Simulation summary

2H-WTe2 in P63/mmc, -0.75% biaxial strain in the (0001) plane by rev-vdW-DF2 => a 3.509 Å, c lattice constant 14.17 Å, ρ 9.654 g cm⁻³, mean distance to the closest neighbouring atom 2.732 Å, minimum distance from Te to its nearest neighbors 2.732 Å, maximum distance from Te to its first-shell neighbors 2.732 Å; vs experimental value: unstrained WTe2 (Pmn21): density 9.43 g/cm³
MoW<sub>3</sub>Se<sub>6</sub>Te<sub>2</sub> in P3m1 by PBE+D3(BJ) => a 3.334 Å, c lattice constant 26.05 Å, ρ 9.116 g cm⁻³, mean distance to the closest neighbouring atom 2.569 Å
wurtzite indium antimonide, +1% biaxial strain in the (0001) plane by r²SCAN => a 4.671 Å, c lattice constant 7.582 Å, ρ 5.485 g cm⁻³, mean distance to the closest neighbouring atom 2.852 Å, minimum distance from Sb to its nearest neighbors 2.852 Å, maximum distance from Sb to its first-shell neighbors 2.856 Å; vs experimental value: InSb (P63mc): a = 4.571, c = 7.522 Å (nanostructure, X-ray diffraction); unstrained InSb (cubic -43m, F-43m): density 5770 kg/m³
Ti<sub>2</sub>SiO<sub>6</sub> in C2, -3% uniaxial strain along [001] by PBEsol => a 9.034 Å, lattice parameter b 5.614 Å, c lattice constant 5.759 Å, ρ 2.502 g cm⁻³, mean distance to the closest neighbouring atom 1.711 Å, minimum distance from Ti to its nearest neighbors 1.800 Å
alpha-molybdenum disilicide, +2.4% uniaxial strain along [001] by PBE => a 3.204 Å, c lattice constant 8.063 Å, ρ 6.103 g cm⁻³, mean distance to the closest neighbouring atom 2.625 Å, minimum distance from Mo to its nearest neighbors 2.625 Å, maximum distance from Mo to its first-shell neighbors 2.706 Å; vs experimental value: unstrained MoSi2 (C11, tetragonal, I4/mmm): density 6.24 g/cm³ (X-ray); unstrained MoSi2 (MoSi2 type, I4/mmm): a = 3.203, c = 7.887 Å
ordered Sn<sub>0.25</sub>Si<sub>0.625</sub>Ge<sub>0.125</sub> in P3m1, +1% uniaxial strain along [11-20] by r²SCAN => a 4.058 Å, c lattice constant 13.37 Å, ρ 3.899 g cm⁻³, mean distance to the closest neighbouring atom 2.451 Å, minimum distance from Si to its nearest neighbors 2.383 Å, maximum distance from Si to its first-shell neighbors 2.601 Å
ScAlO3 in Cm by PBEsol => a 12.52 Å, lattice parameter b 3.110 Å, c lattice constant 5.913 Å, ρ 3.582 g cm⁻³, mean distance to the closest neighbouring atom 1.866 Å, angle β between the conventional lattice vectors a and c 104.9 °; vs experimental value: ScAlO3 (perovskite, Pnma): density 4.28 g/cm³
CoCuRb<sub>2</sub>F<sub>6</sub> in C2/m by PBE+U => a 10.78 Å, lattice parameter b 5.790 Å, c lattice constant 5.789 Å, angle β between the conventional lattice vectors a and c 122.5 °
Sr2SeSO2 in Cc, +3% biaxial strain in the (001) plane by PBEsol => a 15.53 Å, lattice parameter b 8.506 Å, c lattice constant 9.588 Å, ρ 4.083 g cm⁻³, mean distance to the closest neighbouring atom 2.026 Å, minimum distance from S to its nearest neighbors 1.707 Å
CdSiSbCl in P3m1 by rev-vdW-DF2 => a 4.239 Å, c lattice constant 14.70 Å, ρ 4.323 g cm⁻³, mean distance to the closest neighbouring atom 2.616 Å
Hf3ZrO8 in I-42m by PBE => a 5.087 Å, c lattice constant 10.48 Å, ρ 9.238 g cm⁻³, mean distance to the closest neighbouring atom 2.064 Å
Sr2PbSnO6 in P4/mmm by PBE => a 4.199 Å, c lattice constant 8.412 Å, ρ 6.685 g cm⁻³, mean distance to the closest neighbouring atom 2.244 Å
lanthanum pentaphosphide in P2<sub>1</sub>/m, +0.75% biaxial strain in the (001) plane by PBEsol (remark: doubtful: this method may have relaxed the cell to another structure than the given one) => a 4.665 Å, lattice parameter b 9.680 Å, c lattice constant 5.618 Å, ρ 4.067 g cm⁻³, mean distance to the closest neighbouring atom 2.315 Å, minimum distance from La to its nearest neighbors 2.880 Å; vs experimental value: LaP5 (P21/m): a = 4.885, b = 9.673, c = 5.577 Å (diffraction, on the paper's own axes)
ZnNiLa<sub>2</sub>O<sub>6</sub> in R-3 by PBE => a 5.586 Å, c lattice constant 13.21 Å, ρ 6.950 g cm⁻³, mean distance to the closest neighbouring atom 2.028 Å
Cd<sub>3</sub>Mn<sub>3</sub>O<sub>8</sub> in C2/m, +0.75% uniaxial strain along [010] by PBEsol => a 10.80 Å, lattice parameter b 5.892 Å, c lattice constant 6.291 Å, ρ 6.226 g cm⁻³, mean distance to the closest neighbouring atom 1.990 Å, minimum distance from O to its nearest neighbors 1.910 Å
ordered NiGe<sub>0.25</sub>Si<sub>0.75</sub> in R3, -1% biaxial strain in the (0001) plane by PBE => a 6.374 Å, c lattice constant 8.108 Å, ρ 6.839 g cm⁻³, mean distance to the closest neighbouring atom 2.380 Å, minimum distance from Ge to its nearest neighbors 2.476 Å, maximum distance from Ge to its first-shell neighbors 2.482 Å
ordered Sc<sub>0.5</sub>In<sub>0.5</sub>N in R-3m, +2.4% biaxial strain in the (0001) plane by PBEsol => a 3.330 Å, c lattice constant 15.36 Å, ρ 6.344 g cm⁻³, mean distance to the closest neighbouring atom 2.291 Å, minimum distance from Sc to its nearest neighbors 2.272 Å, maximum distance from Sc to its first-shell neighbors 2.272 Å
Ge<sub>4</sub>P<sub>2</sub>BrCl, sheet, +3% uniaxial strain in its plane, at right angles to a shortest lattice vector by PBEsol => a 3.687 Å, lattice parameter b 4.561 Å, mean distance to the closest neighbouring atom 2.462 Å, vertical distance between the top and bottom atoms 8.279 Å, minimum distance from P to its nearest neighbors 2.399 Å, maximum distance from P to its first-shell neighbors 2.467 Å
alpha-Ga<sub>4</sub>GeO<sub>8</sub> in C2/m by PBEsol => a 12.24 Å, lattice parameter b 3.016 Å, c lattice constant 9.413 Å, ρ 5.595 g cm⁻³, mean distance to the closest neighbouring atom 1.856 Å, angle β between the conventional lattice vectors a and c 125.0 °; vs experimental value: a = 12.169, b = 3.005, c = 9.414 Å (diffraction, on the paper's own axes)
Cd4S2SeTe in R3m, +2% biaxial strain in the (0001) plane by PBEsol => a 4.366 Å, c lattice constant 41.39 Å, ρ 5.251 g cm⁻³, mean distance to the closest neighbouring atom 2.591 Å, minimum distance from Cd to its nearest neighbors 2.519 Å, maximum distance from Cd to its first-shell neighbors 2.811 Å
AlMn<sub>2</sub>ScAs in I4mm, spins alternating (001) planes by PBEsol => a 3.771 Å, c lattice constant 10.75 Å, ρ 5.577 g cm⁻³, mean distance to the closest neighbouring atom 2.493 Å
HfZrN2 in P4/mmm, at 6 GPa by PBEsol => a 3.177 Å, c lattice constant 4.489 Å, ρ 10.91 g cm⁻³, mean distance to the closest neighbouring atom 2.245 Å, minimum distance from Zr to its nearest neighbors 2.245 Å, maximum distance from Zr to its first-shell neighbors 2.247 Å
ZrHfSi<sub>2</sub>Se<sub>8</sub> in Pmm2, at 7.5 GPa by PBEsol => a 3.447 Å, lattice parameter b 5.005 Å, c lattice constant 13.97 Å, ρ 6.598 g cm⁻³, mean distance to the closest neighbouring atom 2.459 Å
GaMn<sub>3</sub>Li<sub>4</sub>O<sub>8</sub> in C2 by PBE+U => a 10.63 Å, lattice parameter b 5.858 Å, c lattice constant 5.290 Å, angle β between the conventional lattice vectors a and c 113.0 °